{"compound": "Sb2Se3 (antimony triselenide)", "space_group": "P2_1/m, #11", "system": "arsenic substituting for selenium (site 3 of 3), substituted fraction x = 1/24", "method": "GGA-PBEsol", "remark": "doubtful: it relaxed to a cell whose proportions differ from the given one's by over 8%", "substitution energy [eV]": 0.94}
{"compound": "α-lithia", "system": "iron substituting for lithium, substituted fraction x = 1/32", "method": "PBEsol+DMFT", "largest lasting magnetic moment of any d shell in the paramagnetic regime [μ_B]": 2.858, "instantaneous d-shell moment (maximum over sites) [μ_B]": 2.885}
{"compound": "CuCdHgAlS4", "space_group": "I-4", "method": "SCAN", "reciprocal of the direction-averaged inverse hole effective mass [m₀]": 0.490}
{"compound": "Cs2CdPbO4", "space_group": "P2/m, #10", "method": "r²SCAN", "mass density [g/cm³]": 7.426, "mean distance to the closest neighbouring atom [Å]": 2.440, "a [Å]": 6.092, "lattice constant b [Å]": 3.547, "c [Å]": 7.024, "conventional unit-cell parameter β [degrees]": 106.9}
{"compound": "Ti5In4", "space_group": "I4/mmm, #139", "system": "(110) facet, slab thickness = 21.4 Å", "method": "LDA", "density of states within about 0.2 eV of the Fermi energy [states/eV per atom]": 1.036}
{"compound": "Cu3Au-type Pt3In", "system": "arsenic substituting for indium, 25% As doping", "method": "LAK", "density of states within about 0.4 eV of the Fermi energy [states/eV per atom]": 0.601}
{"compound": "K3F2Br", "space_group": "Immm, #71", "system": "sulfur substituting for bromine, substituted fraction x = 1/5", "method": "r2SCAN0", "remark": "doubtful", "calculated widest DOS gap near the Fermi level EF [eV]": 3.107}
{"compound": "LaBS3", "space_group": "P2_1/m, #11", "method": "HSE", "minimum distance between any two atoms [Å]": 1.798}
{"compound": "Ba2Au", "space_group": "I4/mmm, #139", "system": "lanthanum substituting for barium, substituted fraction x = 1/18", "method": "HSE", "density of states within about 0.4 eV of the Fermi energy [states/eV per atom]": 0.797}
{"compound": "LiLa2FeO6", "space_group": "R-3", "system": "Ag substituting for Fe, 1 in 4", "method": "PBEsol+DMFT", "remark": "not the ground state", "largest lasting magnetic moment of any d shell in the paramagnetic regime [μ_B]": 2.843, "instantaneous d-shell moment (maximum over sites) [μ_B]": 3.111}
{"compound": "V6IrAu", "space_group": "Pm-3, #200", "system": "neutral antisite iridium on the gold sublattice, 32-atom cell, μi = μi(pure element)", "method": "GGA-PBEsol", "formation enthalpy [eV]": -1.69}
{"compound": "BiTeSe4", "space_group": "P2/m", "system": "sheet, 4 layers", "method": "mTASK", "WF [eV]": 5.73}
{"compound": "GeBi2Sb2Te7", "space_group": "P-3m1, #164", "system": "neutral antimony vacancy defect, 36-atom cell, μi = μi(pure element)", "method": "r2SCAN+rVV10", "formation enthalpy [eV]": 1.60}
{"compound": "Rb2PdH2", "space_group": "I4/mmm, #139", "system": "(110) facet, slab thickness = 9.0 Å", "method": "optPBE-vdW", "remark": "doubtful: it includes the strain energy of another functional's geometry", "surface energy [J m-2]": 0.27}
{"compound": "MgPb5Cu4In4", "space_group": "C2/m", "method": "GGA-PBEsol", "Mg–neighbour distance averaged over the 4 closest atoms [Å]": 2.804, "Pb–neighbour distance averaged over the 4 closest atoms [Å]": 2.916}
{"compound": "Hf4ZrAl", "space_group": "P-6", "method": "rMS-RPBEl", "density of states within about 0.4 eV of the Fermi energy [states/eV per atom]": 0.816, "formation energy referenced to the P-62m phases of Hf5Al and Zr5Al [meV per atom]": 3.101}
{"compound": "α-cristobalite GeO2", "space_group": "P41212", "method": "revPBE0", "calculated widest DOS gap near the Fermi level EF [eV]": 6.372, "calculated ε(lowest unoccupied) − ε(highest occupied) [eV]": 6.372, "measured": "GeO2 (amorphous): optical gap 5.63 eV"}
{"compound": "Ca4Ga2N", "space_group": "I4_1/amd, #141", "system": "(110) facet, slab thickness = 8.4 Å", "method": "PET-OMAD-S (machine-learned potential)", "surface energy [J m-2]": 0.77}
{"compound": "Ag2Zn2Sn", "space_group": "P4/mbm, #127", "system": "gold substituting for zinc, substituted fraction x = 1/12", "method": "HSE", "density of states within about 0.4 eV of the Fermi energy [states/eV per atom]": 0.250}
{"compound": "Ga2Al3As2Sb3", "space_group": "R3m, #160", "method": "PET-OMAD-S+D3(BJ) (machine-learned potential)", "bulk elastic modulus [GPa]": 59}
{"compound": "Ir2Rh", "space_group": "Immm, #71", "system": "(001) facet, slab thickness = 16.2 Å", "method": "r²SCAN", "surface energy [J m-2]": 3.37}
{"compound": "Mg3Zn2In", "space_group": "P4/mmm, #123", "system": "(110) facet, slab thickness = 9.2 Å", "method": "PBEsol+D3(BJ)", "WF [eV]": 3.81}
{"compound": "LaAlO3", "space_group": "Imma", "method": "GGA-PBEsol", "volume [Å³ per atom]": 10.8, "measured": "LaAlO3 (Pm-3m): volume 11.08 Å³/atom (diffraction)"}
{"compound": "CuBi", "system": "indium substituting for bismuth (11-fold site) in a sheet, substituted fraction x = 1/16", "method": "optB88-vdW", "density of states within about 0.4 eV of the Fermi energy [states/eV per atom]": 0.333}
{"compound": "SbSeS", "space_group": "Cm", "method": "r2SCAN+D4", "remark": "doubtful: it includes the strain energy of another functional's geometry", "formation energy referenced to the C2/m phases of SbSe2 and SbS2 [meV per atom]": 8.405}
{"compound": "CoRhF6", "space_group": "R-3, #148", "method": "GGA-PBEsol", "transverse elastic wave velocity in the polycrystal [km/s]": 2.707, "elastic Debye temperature θD [K]": 388.1}
{"compound": "PdSn", "space_group": "P6_3/mmc, #194", "system": "(11-20) facet, slab thickness = 4.1 Å", "method": "GGA-PBEsol", "surface energy [J m-2]": 1.07}
{"compound": "Ge4C", "space_group": "R-3m, #166", "method": "GGA-PBEsol", "elastic Debye temperature θD [K]": 383.8}
{"compound": "NiSeS", "space_group": "R-3m, #166", "system": "two-dimensional structure, 2-layer-thick film", "method": "HSE06+D3(BJ)", "WF [eV]": 5.00}
{"compound": "AlB2-type yttrium diboride", "system": "aluminum substituting for boron, substituted fraction x = 1/16", "method": "r²SCAN", "a [Å]": 3.357, "c [Å]": 3.909, "average distance from the dopant site to its 3 nearest neighbors [Å]": 2.109, "volume change per atom [%]": 4.720}
{"compound": "MnFe3", "space_group": "I4/mmm, #139", "method": "MEAM (force field)", "volume [Å³ per atom]": 11.9}
{"compound": "W3Ta3Al2", "space_group": "Pmm2, #25", "method": "r²SCAN", "volume [Å³ per atom]": 16.3}